Formula & Space group & System & Functional & Result & lab value \\
\hline
CaZnOS (calcium zinc oxysulfide) & P6_3mc & with r2SCAN cell and atomic positions & LAK & calculated band-gap energy 3.79 eV & band gap = 3.7 eV (experimental value quoted from Sambrook et al. 2007) \\
half-Heusler HfNiSn & F-43m & - & PBE+D3 & B0 136 GPa & - \\